Q: What does DFT (r2SCAN) give for rhombohedral W2CoIrSi2 [#166]?
A: The density of electronic states g(E) within roughly 0.2 eV on either side of the Fermi level is 0.590 states/eV per atom.

Q: What does DFT (LDA) give for monoclinic Sr5BiPO2 [#8]?
A: The effective mass of electrons is 0.16 m_e.

Task: estimate the DFT (r2SCAN) result for GdCuSi [P63/mmc].
Answer: computed electronic band gap 0.00 eV

Task: estimate the DFT (PBEsol) result for monoclinic CuAgPO3 [#7] (remark: doubtful).
Answer: mean electronic dielectric constant ε∞ 5.089 and long-wavelength refractive index n∞ averaged over polarisation directions 2.256

Q: What does DFT (PBEsol) give for wolframite-type NiMoO4 [P2/c] (spins parallel)?
A: The V/N is 10.2 Å^3/atom.

Q: What does hybrid DFT (HSE06) give for monoclinic AgCuInTe3 [#8]?
A: The computed electronic band gap is 0.00 eV.

Q: What does rev-vdW-DF2 give for orthorhombic TiPtO4 [#44]?
A: The reflectance at 589 nm is 33.21 %, the index of refraction n for 589 nm light is 3.547, the extinction coefficient k at 589 nm is 0.754, the index of refraction n for 193 nm light is 1.829 and the extinction coefficient k at 193 nm is 1.747.

Task: estimate the MACE-MPA-0 (machine-learned potential) result for tetragonal Li2MgSnTe4 [#82].
Answer: E_f -0.69 eV per atom

Task: estimate the DFT (PBEsol) result for MnFe8Ru3Pd4 [P4mm] (remark: doubtful).
Answer: V/N 12.3 Å^3/atom

Task: estimate the DFT (r2SCAN) result for hexagonal YNi [#194].
Answer: ρ_calc 5.937 g/cm3, mean distance to the closest neighbouring atom 2.660 Å, lattice constant a 4.359 Å, unit cell dimension c 5.017 Å and ⟨dNN⟩ (Ni site, 2-fold coordination) 2.509 Å

Task: estimate the MACE-MPA-0 (machine-learned potential) result for Sr3PbSn2O9 [P-3m1].
Answer: E_f -2.14 eV per atom

Q: What does DFT (PBEsol) give for monoclinic Au2Al2SeS3 [#5] (same cell size and shape as Ag2Al2SeS3) (remark: doubtful)?
A: The ⟨dNN⟩ (Au site, 4-fold coordination) is 2.632 Å.

Experiment gives Sc2O3 (Ia-3) a volume of 11.89 Å³/atom (296 K, diffraction).
Q: What does DFT (PBEsol) give for Gd2S3-type scandium(III) oxide [#62]?
A: The V/N is 10.1 Å^3/atom.

Task: estimate the TPSS result for tetragonal CoNiAs [#129] (remark: doubtful: it includes the strain energy of another functional's geometry).
Answer: energy relative to the P-62m phase -58.93 meV/atom

Q: What does DFT (r2SCAN) give for orthorhombic dicobalt nitride (Co2N) [#60]?
A: The bulk modulus is 290 GPa.

Task: estimate the r2SCAN+SOC result for orthorhombic VMo3B4 [#36] (Cmc21 chemical order, 50% hetero-pairs).
Answer: density of electronic states g(E) within roughly 0.4 eV on either side of the Fermi level 0.492 states/eV per atom

Task: estimate the hybrid DFT (HSE06) result for Nb3CrC2N2 [P3m1] (spins ferromagnetic).
Answer: magnetic moment per atom 0.34 Bohr magnetons per atom

Q: What does rMS-RPBEl give for SmAgPb [P63mc] (remark: doubtful)?
A: The density of electronic states g(E) within roughly 0.2 eV on either side of the Fermi level is 2.743 states/eV per atom.

Task: estimate the DFT (r2SCAN) result for monoclinic FeCoNi2B4 [#6] (-3% [100] uniaxial strain).
Answer: longest Co–neighbour distance in the first coordination sphere 2.146 Å and mean lateral strain ε_lat 1.019 %

Q: What does rev-vdW-DF2 give for monoclinic Pt2Ti2MoWS12 [#5] (same cell size and shape as Pt2Sn2MoWS12)?
A: The density of electronic states g(E) within roughly 0.4 eV on either side of the Fermi level is 0.442 states/eV per atom, the spin polarisation near the Fermi level is 0.23 % and the largest on-site spin moment is 1.737 μB.

Task: estimate the HSE03 result for orthorhombic TaNi2B4 [#71] (P = 4.5 GPa).
Answer: density of electronic states g(E) within roughly 0.2 eV on either side of the Fermi level 0.278 states/eV per atom

Q: What does DFT (r2SCAN) give for monoclinic Cu2HgGeSe3Te [#8] (+3.6% [010] uniaxial strain)?
A: The density of electronic states g(E) within roughly 0.2 eV on either side of the Fermi level is 0.071 states/eV per atom, the E_strain is 5.646 meV/atom and the uniaxial stress (tension positive) is 2.073 GPa.

Q: What does DFT (r2SCAN) give for AlB2-type YB2 [P6/mmm]?
A: The density of electronic states g(E) within roughly 0.4 eV on either side of the Fermi level is 0.294 states/eV per atom, the Hill-averaged shear modulus GH is 157.7 GPa, the Young's modulus (Voigt–Reuss–Hill average) is 359.9 GPa, the elastic constant C11 is 370.2 GPa, the elastic constant C12 is 48.80 GPa and the elastic constant C13 is 78.80 GPa.

Q: What does DFT (r2SCAN) give for MoNi4 [R-3m]?
A: The isotropic aggregate VS is 2.785 km/s and the θD^el is 410.0 K.